DFT results

Ni2TiHfSi4 [Pm, No. 6], -2% uniaxial strain along [100]
functional: MACE-MPA-0 (machine-learned potential)
volume: 14.2 Å³/atom

rutile VO2 [P42/mnm, No. 136], +2.4% biaxial strain in the (110) plane
functional: PET-OMat-S (machine-learned potential)
remark: doubtful: it relaxed to a cell whose proportions differ from the given one's by over 8%
volume: 10.7 Å³/atom
expt.: unstrained VO2 (P42/mnm): volume 9.77 Å³/atom (diffraction)

HgTe [F-43m]
functional: r2SCAN meta-GGA
volume: 35.6 Å³/atom
expt.: volume 33.50 Å³/atom (diffraction)

NbAs [I41md, No. 109]
functional: PET-OMat-S (machine-learned potential)
volume: 17.9 Å³/atom
expt.: volume 17.39 Å³/atom (diffraction)

TiZrBa2O6 [P4/mmm, No. 123], -1% biaxial strain in the (001) plane
functional: GGA-PBE
volume: 13.9 Å³/atom

cubic TiBaO3 [Pm-3m, No. 221], +2% biaxial strain in the (001) plane
functional: PBEsol+U
volume: 13.2 Å³/atom
expt.: unstrained TiBaO3 (Pm-3m): volume 12.86 Å³/atom (diffraction)

rocksalt ZrN [Fm-3m, No. 225]
functional: BLYP
volume: 12.6 Å³/atom
expt.: volume 11.99 Å³/atom (diffraction)

PdIrGe [P4/nmm, No. 129]
functional: SevenNet-0 (machine-learned potential)
volume: 15.7 Å³/atom

CuPt-ordered GaInAs2, at 1 GPa
functional: PET-OMat-S (machine-learned potential)
volume: 26.3 Å³/atom

ZnCdGe2O6 [R3, No. 146]
functional: r2SCAN meta-GGA
volume: 10.6 Å³/atom

Al6TiTa [P-6m2, No. 187]
functional: PET-MAD-S 1.6 (machine-learned potential)
volume: 15.6 Å³/atom

AlB3N4 [C2/m, No. 12]
functional: PBE+D3(BJ)
volume: 9.7 Å³/atom

Sb2S3 [C2/m]
functional: DFT-LDA
volume: 22.9 Å³/atom
expt.: Sb2S3 (Pnma): volume 24.25 Å³/atom (173 K, diffraction)

NiRuSi4 [P4/mmm, No. 123], -1.5% biaxial strain in the (110) plane
functional: SevenNet-l3i5 (machine-learned potential)
remark: doubtful: it relaxed to a cell whose proportions differ from the given one's by over 8%
volume: 14.1 Å³/atom

TaNb3Bi4 [Pmm2], at 1.5 GPa
functional: WC
volume: 22.6 Å³/atom

In2NiCuAg4 [Pmm2, No. 25]
functional: SevenNet-0 (machine-learned potential)
volume: 17.1 Å³/atom

Ga5Sb4As [R3m, No. 160]
functional: GGA-PBEsol
volume: 27.4 Å³/atom

Na2H3CO4F [P21/m, No. 11], -1% biaxial strain in the (010) plane
functional: GGA-PBEsol
volume: 9.7 Å³/atom

2H-ScCuO2 [P63/mmc, No. 194]
functional: DFT-LDA
volume: 12.2 Å³/atom
expt.: volume 12.78 Å³/atom (11 K, diffraction)

ScNaSe2O6 [Pnma, No. 62]
functional: GGA-PBEsol
volume: 14.2 Å³/atom
expt.: volume 14.24 Å³/atom (298 K, diffraction)

10H-SiC [P3m1], -1.2% uniaxial strain along [0001]
functional: GGA-PBEsol
volume: 10.3 Å³/atom
expt.: unstrained SiC (P3m1): volume 10.34 Å³/atom (diffraction)

MoSSe [Cm, No. 8], at 1.5 GPa
functional: PBE+D3(BJ)
volume: 18.0 Å³/atom

PtCoB2 [P21/m]
functional: PET-OMat-S (machine-learned potential)
volume: 9.4 Å³/atom

Cd2SeTe [R-3m, No. 166]
functional: DFT-LDA
volume: 24.0 Å³/atom

rock-salt SnSb [Fm-3m], +0.8% biaxial strain in the (001) plane
functional: PBE+D3(BJ)
volume: 29.3 Å³/atom
expt.: unstrained SnSb (Fm-3m): volume 28.79 Å³/atom (diffraction)

Ge [Ia-3, No. 206], +3% biaxial strain in the (110) plane
functional: GGA-PBE
volume: 23.2 Å³/atom
expt.: unstrained Ge (Fd-3m): volume 22.63 Å³/atom (298 K, diffraction)

Be5S4Se [I-4m2]
functional: GGA-PBEsol
volume: 14.7 Å³/atom

CrTlS2 [R-3m, No. 166]
functional: PET-OMat-S (machine-learned potential)
remark: not the ground state
volume: 22.4 Å³/atom
expt.: CrTlS2 (R3m): volume 19.80 Å³/atom (diffraction)

InGaN2 [P3m1, No. 156]
functional: DFT-LDA
volume: 13.0 Å³/atom

Nb2TiHfN4 [P2/m, No. 10]
functional: GGA-PBEsol
volume: 10.4 Å³/atom

anatase HfO2 [I41/amd, No. 141]
functional: DFT-LDA
volume: 13.6 Å³/atom
expt.: HfO2 (P21/c): volume 11.53 Å³/atom (diffraction)

VCl2I2 [Cmmm]
functional: r²SCAN+D3(BJ)
volume: 28.8 Å³/atom